Computed values

- BaMgAu2Zn (I-4m2): PBEsol calculated bandgap energy 0.0 eV
- LaTlS<sub>2</sub> (R3m): SCAN0 calculated bandgap energy 3.4 eV
- CoPd<sub>5</sub> (P-62m): optB88-vdW+SOC calculated bandgap energy 0.0 eV
- In<sub>2</sub>Au<sub>3</sub>Sb<sub>5</sub> (R3m): mTASK calculated bandgap energy 0.0 eV
- CoSiSO2 (Pmc21), at 4 GPa: MS-B86bl calculated bandgap energy 1.0 eV
- strontium disulfide (Immm): PBEsol+D3(BJ) calculated bandgap energy 0.2 eV [experimental value: SrS2 (C2/c): band gap 2.47 eV (nanostructure, diffuse reflectance)]
- W<sub>4</sub>Cu (I4/m): WC calculated bandgap energy 0.0 eV
- Br6K2LaRb (R3), under biaxial strain of +0.5% in the (0001) plane: HSE06 calculated bandgap energy 5.7 eV
- rhodium monoboride (Immm): HISS calculated bandgap energy 0.0 eV
- NiAu2CuSn2 (Immm), +0.75% uniaxial strain along [001]: OFR2 calculated bandgap energy 0.0 eV
- SrScAl2 (Amm2): HSE06 calculated bandgap energy 0.0 eV
- AlHf4N4 (I4/m): HSE06 calculated bandgap energy 0.0 eV
- ScHfTi<sub>2</sub>O<sub>4</sub> (P2/m), at the lattice parameters of ScHfTi<sub>2</sub>N<sub>4</sub>: MS0 calculated bandgap energy 0.0 eV
- Y6AlCr2N3 (C2/m): PBEsol+DMFT (remark: not the ground state) calculated bandgap energy 0.0 eV
- K<sub>2</sub>HfTeO<sub>6</sub> (Fm-3m), +2.4% [001] uniaxial strain: B3PW91 calculated bandgap energy 4.3 eV
- HfTa<sub>2</sub>C<sub>3</sub> (P-3m1): LAK calculated bandgap energy 0.0 eV
- TaWN<sub>2</sub> (Pmc2<sub>1</sub>), at the lattice parameters of TaNbN<sub>2</sub>: HSE06 calculated bandgap energy 0.0 eV
- B<sub>2</sub>PAs (P-4m2), +1.5% (100) biaxial strain: DD-r2SCANH calculated bandgap energy 1.7 eV
- NbAu<sub>4</sub> (C2/m): HISS calculated bandgap energy 0.0 eV
- CsInRuH<sub>6</sub> (P312): HSE06 calculated bandgap energy 3.4 eV
- BaPdAgCd (R3m), at the lattice parameters of BaPdAgIn: PBEsol calculated bandgap energy 0.0 eV
- Hg<sub>3</sub>ZnSeTe<sub>3</sub> (Pmm2): SOGGA calculated bandgap energy 0.0 eV
- SrYIr<sub>4</sub> (F-43m), at the lattice parameters of CaYIr<sub>4</sub>: r2SCAN+SOC calculated bandgap energy 0.0 eV
- Pd<sub>2</sub>Cu<sub>2</sub>InSn (I4mm): HISS calculated bandgap energy 0.0 eV